Computed values

* hexagonal CsZnP [P6̄m2]: MS1 calculated direct gap Eg,dir 1.287 eV
* monoclinic Na₂Ga₂TeSe₃ [C2]: r2SCAN+D3(BJ) (remark: doubtful: it includes the strain energy of another functional's geometry) heat of formation -0.93 eV/atom
* tetragonal TiMg [P4/nmm]: EAM (force field) lowest Γ-point phonon frequency excluding acoustic modes (imaginary reported as negative) 125.7 1/cm
* tetragonal Ca₂HgNAs [P4/mmm], cell parameters taken from Ca₂HgNSb: DFT-PBEsol average DOS within approximately ±0.2 eV of the Fermi level 0.297 states/eV per atom
* monoclinic HfNb [P2₁/m]: DFT-r2SCAN (remark: doubtful) resistivity ρ at 300 K 100.3 uOhm cm
* tetragonal TiIn₃ [I4/mmm]: DFT-PBEsol second-order elastic constant C13 47.22 GPa, second-order elastic constant C33 143.9 GPa, second-order elastic constant C44 45.57 GPa, Hill-averaged Poisson ratio 0.264, longitudinal acoustic velocity (polycrystalline average) 4.312 km s⁻¹, S-wave velocity of the polycrystalline material 2.443 km s⁻¹
* trigonal HgZn₂Te₃ [P3m1]: DFT-PBEsol (remark: doubtful: the gap is so narrow that the bands may be inverted) electron band mass 0.03 m_e
* Au4Si [I-42m], -4.5% uniaxial strain along [110]: r2SCAN+D3(BJ) average DOS within approximately ±0.2 eV of the Fermi level 0.113 states/eV per atom, applied uniaxial stress (σ > 0 for tension) -3.049 GPa
* tetragonal FeRhSi₂ [P4/mmm]: MACE-MPA-0 (machine-learned potential) lowest Γ-point phonon frequency excluding acoustic modes (imaginary reported as negative) 96.20 1/cm
* tetragonal BaAgCuAs₂ [I4̄m2], cell parameters taken from BaMgCuAs₂: DFT-r2SCAN mean nearest-neighbour distance 2.752 Å, average nearest-neighbor distance at the 4-coordinate Ag site 2.574 Å
* tetragonal Ni₂AuCd [P4/mmm], under uniaxial strain of -0.5% in the [100] direction: DFT-PBEsol cell volume per atom 13.9 A^3/atom
* monoclinic MgMn₃OTe₃ [C2]: DFT-r2SCAN heat of formation -0.85 eV/atom
* CaPd2Sn [R-3m], +3% uniaxial strain along [1-100]: DFT-r2SCAN average DOS within approximately ±0.2 eV of the Fermi level 0.475 states/eV per atom, average Fermi velocity 7.400 10⁵ m/s, strain energy per atom 5.987 meV per atom, applied uniaxial stress (σ > 0 for tension) 2.960 GPa
* triclinic GaFeN₈ [P1̄]: DFT-PBEsol bulk elastic modulus 229 GPa
* orthorhombic GeO₂ [Pna2₁]: HSE06+BSE electron–hole binding energy of the lowest direct excitonic state 1.165 eV, real part of the complex refractive index at 589 nm with excitonic effects 1.756; vs experiment: GeO2 (phase not stated): refractive index 1.708 (at 589 nm, cation coordination 4, mean if anisotropic)
* W2GeSi3 [Cm]: DFT-r2SCAN average DOS within approximately ±0.2 eV of the Fermi level 0.080 states/eV per atom, orientationally averaged unscreened plasma frequency 2.682 eV, orientation-averaged ρλ product 51.36 10⁻¹⁶ Ω m²
* tetragonal ZrGaSe [P4/nmm]: r2SCAN+rVV10 average DOS within approximately ±0.2 eV of the Fermi level 0.470 states/eV per atom
* 4H-Ge, starting from the P63/mmc structure: PET-OMAD-S (machine-learned potential) ΔE vs. the cubic diamond phase 2.75 meV per atom
* trigonal Ta₂ZrWC₂ [P3m1]: DFT-r2SCAN (remark: doubtful) e-ph resistivity at 300 K (I ∥ ab) 34.08 uOhm cm, ρph(300 K) along c 57.21 uOhm cm, electron-phonon coupling constant λ 0.131, electron mean free path at 300 K 16.78 nm
* tetragonal Cd₂SnSiP₄ [I4̄], cell parameters taken from Hg₂SnSiP₄: DFT-PBEsol calculated direct gap Eg,dir 1.172 eV
* orthorhombic YHfB₄ [Immm]: HISS average DOS within approximately ±0.2 eV of the Fermi level 0.152 states/eV per atom
* B2 RhGa: DFT-r2SCAN cell volume per atom 13.5 A^3/atom; vs experiment: volume 13.55 Å³/atom (diffraction)
* tetragonal LaOI [P4/nmm]: DD-r2SCANH calculated band gap 5.36 eV; vs experiment: band gap 4.82 eV (powder, diffuse reflectance)
* V4MoAl [P4/mmm]: HISS cell volume per atom 13.6 A^3/atom